Computed values

YLi3N2 (space group Ia-3, cubic) | HSE06 | calculated band gap 3.02 eV
Ca2BN2H (space group Pnma, orthorhombic) | an estimate of Ce³⁺'s light (PBEsol ΔSCF and a learned potential's force constants, scaled to measurement) | estimated energy of Ce³⁺'s 5d-4f emission 1.87 eV
Ti7AcRb32O31F (100) (space group P1, triclinic) | r2SCAN | surface energy 0.41 J/m2
NiTh (space group Cmcm, orthorhombic) | r2SCAN | density 11.20 g/cm³ | energy above competing phases 5 meV/atom | cohesive energy 5.68 eV/atom | states at Fermi level 0.70 per eV per atom
Cs2C2O4 (space group Pbam, orthorhombic) | HSE06 | calculated band gap 4.87 eV
Sn8In3Ir9K3 (space group R32, rhombohedral) | r2SCAN | volume 24.1 Å³/atom
VCuAg2O4 (space group Cc, monoclinic) | HSE06 | calculated least direct gap 2.20 eV | calculated band gap with spin-orbit coupling 2.02 eV
CoCuLa2O6 (space group P21/c, monoclinic) | r2SCAN | volume 11.5 Å³/atom
Ir12Co12Mn2B (space group P3, trigonal) | r2SCAN | volume 12.7 Å³/atom
stannite-type CdCu2SiTe4 | r²SCAN+rVV10 | density 5.86 g/cm³ | energy above competing phases 6 meV/atom | cohesive energy 3.26 eV/atom; vs lab value: density 5.8811 g/cm³ (tetragonal, calculated from X-ray cell)
CoLi2O3 (space group C2/m, monoclinic) | r²SCAN+U | net moment 0.00 μB/atom
Ir2Ru (space group P63/mmc, hexagonal) | r2SCAN | calculated band gap 0.00 eV
Sc2S3 (space group R-3m, rhombohedral), element: S | r²SCAN+D4 | energy of a vacancy of S in a face 4.23 eV
Re2AuPdN4 (space group Pmm2, orthorhombic) | r2SCAN | density 13.32 g/cm³ | energy above competing phases -4 meV/atom | cohesive energy 5.33 eV/atom | states at Fermi level 0.18 per eV per atom
Zr4O11H6 (space group C2, monoclinic) | r2SCAN | calculated band gap 4.29 eV
La32BTe23 (211) (space group I-4, tetragonal) | r²SCAN+rVV10 | surface energy 0.93 J/m2
AlOCl (space group Pmmn, orthorhombic) | r²SCAN+rVV10 | hole self-trapping energy 0.77 eV | depth of the self-trapped hole's level 2.43 eV
Hf4Sc2RbB10O2 (space group P3m1, trigonal) | r2SCAN | bulk modulus 196 GPa
rock-salt SrTe (space group Fm-3m, cubic), non-spin-polarized | r²SCAN+rVV10 | energy of formation -2.04 eV/atom
HoPb2NaO6 (space group Pmc21, orthorhombic) | r2SCAN (remark: 4f moments left out) | net moment 0.00 μB/atom
Tl2Zr3C2 (space group P-3m1, trigonal) | r2SCAN | density 9.35 g/cm³ | cohesive energy 5.87 eV/atom | states at Fermi level 0.234 per eV per atom
AuBe5-type Ni5U | r2SCAN | mean energy of a set of vacancies 1.75 eV
TiZn23Se24 (space group P3m1, trigonal) | r²SCAN+rVV10 | volume 22.6 Å³/atom
ZnPtCs2 (10-10) (space group P-3m1, trigonal) | r²SCAN+rVV10 | surface energy 0.26 J/m2
MoCr5Sc4O24 (space group P1, triclinic) | r²SCAN+rVV10 | shear modulus 25 GPa | Young's modulus 60 GPa
Heusler GaVRu2 | r²SCAN, from the Fermi surface | mean plasma frequency 2.13 eV
ScCsO2 (space group P63/mmc, hexagonal) | r²SCAN+rVV10 | shear modulus 57 GPa | Young's modulus 145 GPa
Ba3Bi2O8 (space group R-3m) | HSE06 | calculated band gap 2.93 eV
PdNb2Se6 (space group Cmc21, orthorhombic) | r²SCAN+rVV10 | bulk modulus 37 GPa
Ni2CoTa (110) (space group I4/mmm, tetragonal) | r2SCAN | surface energy 2.91 J/m2
Al3GaGe4As4O24 (space group P-3, trigonal) | r²SCAN+rVV10 | density-of-states mass of the electrons 0.34 mₑ | density-of-states mass of the holes 5.88 mₑ | electrons' least distance to the next band, among the states near their edge 0.70 eV | electron mass in the lightest direction 0.31 mₑ | electron mass in the heaviest direction 0.47 mₑ | distance from the electrons' edge to the other spin's 0.00 eV
ordered W0.5Mo0.5O3 (01-12) (space group P3m1, trigonal) | r2SCAN (remark: may be polar) | surface energy 0.77 J/m2